Simulation summary

LDA run on hexagonal MoPt in P-6m2, no. 187, (0001) plane strained biaxially by -3%, remaining dimensions unchanged finished: calculated E_g = 0.00 eV
HSE06@PBE run on SrCa3F8 in Pm-3m, +1% uniaxial strain along [111] finished: calculated E_g = 9.30 eV
HSE06@PBE run on delafossite AgRhO₂ in R-3m, no. 166 finished: calculated E_g = 1.90 eV; vs observed: optical gap = 1.7 eV (the onset of absorption, at an unstated temperature, by diffuse reflectance, on a powder in KBr)
GGA-PBE run on SnGe9 in Imm2, -3% biaxial strain in the (100) plane, other dimensions held finished: calculated E_g = 0.00 eV; vs observed: Ge0.9Sn0.1 (alloy, Fd-3m): smallest direct gap = 0.53 eV (film, 59 nm, 82 K, photovoltage spectroscopy)
HSE run on monoclinic Zr₂HfGeO₈ in Cm, no. 8, same cell size and shape as Zr₂TiGeO₈ finished: calculated E_g = 5.60 eV
r²SCAN run on MgZn3O4 in Pm, at 8 GPa finished: calculated E_g = 1.87 eV; vs observed: MgZn3O4 (alloy, P63mc): band gap = 3.83 eV (film, optical absorption)
GGA-PBEsol run on hexagonal Ti₃Ir₃GeSi₂ in P-62m, no. 189, at 12 gigapascals finished: calculated E_g = 0.00 eV
r²SCAN run on tetragonal Hf₂TiVN₄ in P4mm, no. 99, at 4 gigapascals finished: calculated E_g = 0.00 eV
vdW-DF-cx run on K2NiF4-type Ca₂SiO₄ finished: calculated E_g = 4.41 eV
GGA-PBEsol run on TiSiO4 in P2, +0.75% uniaxial strain along [010] finished: calculated E_g = 4.02 eV
LAK run on K2TaNbO6 in Pmm2 finished: calculated E_g = 2.45 eV; vs observed: KTa0.5Nb0.5O3 (alloy): band gap = 3.6 eV
PBE+D3(BJ) run on WMoTe4 in Cm, at 3 GPa finished: calculated E_g = 0.52 eV
r2SCANh run on rhombohedral BaTiO3 in R3m, +1.6% uniaxial strain along [0001], other dimensions held finished: calculated E_g = 3.65 eV; vs observed: unstrained BaTiO3 (P4mm): band gap = 3.25 eV
GGA-PBEsol run on RbY2CuS4 in Cmcm finished: calculated E_g = 0.89 eV
LAK run on hexagonal Pd₇Al₂Ga₂ in P-6m2, no. 187 finished: calculated E_g = 0.00 eV
GGA-PBE run on RhCo3 in Pm-3m finished: calculated E_g = 0.00 eV
r²SCAN run on hexagonal IrRhPt₆ in P-6m2, no. 187, -3.6% (0001) biaxial strain finished: calculated E_g = 0.00 eV
GGA-PBE run on orthorhombic Mn₂GaSi in Pmn2₁, no. 31, ferromagnetic (100) sheets with alternating magnetization finished: calculated E_g = 0.00 eV
revPBE run on InGaPAs in Cm, +1.5% uniaxial strain along [010], other dimensions held finished: calculated E_g = 0.50 eV
HSE06+D3(BJ)-ATM run on baddeleyite-type TiO2 in P21/c finished: calculated E_g = 3.86 eV; vs observed: TiO2 (phase not stated): band gap = 3.03 eV (0 K)
LDA run on orthorhombic Ni₃AgCu₂Bi₂ in Pmm2, no. 25, -0.8% [010] uniaxial strain finished: calculated E_g = 0.00 eV
GGA-PBE run on CsCl-type RbBr in Pm-3m, no. 221, +2.25% strain along the [110] axis, no transverse cell relaxation finished: calculated E_g = 3.82 eV; vs observed: unstrained RbBr (NaCl structure, Fm-3m): band gap = 7.2 eV
LDA run on rhombohedral Pb₂SnTiO₆ in R3m, no. 160 finished: calculated E_g = 2.43 eV
PW91 run on rhombohedral Ru₂RhNiAl₄ in R-3m, no. 166, -3% strain along the [0001] axis, no transverse cell relaxation finished: calculated E_g = 0.00 eV
HSE run on hexagonal-diamond Ge in P63/mmc finished: calculated E_g = 0.28 eV
GGA-PBEsol run on trigonal ordered Hg₀.₅Zn₀.₅S in P3m1, no. 156 finished: calculated E_g = 0.39 eV
MS2 run on InAl2N3 in Cm finished: calculated E_g = 1.77 eV
r2SCANh run on tetragonal HfO₂ finished: calculated E_g = 6.11 eV; vs observed: HfO2 (phase not stated): band gap = 5.8 eV (approximate)
LDA run on Y3PbC in Pm-3m finished: calculated E_g = 0.00 eV
HSE06@PBE run on tetragonal SnF₄ in I4/mmm, no. 139, -0.8% (001) biaxial strain finished: calculated E_g = 5.56 eV
LDA run on hexagonal Sn₂CGe in P6₃mc, no. 186, +1% (0001) biaxial strain finished: calculated E_g = 0.00 eV
HSE06@PBE run on triclinic Ge₂SiCN₄O₂ in P1, no. 1 finished: calculated E_g = 5.25 eV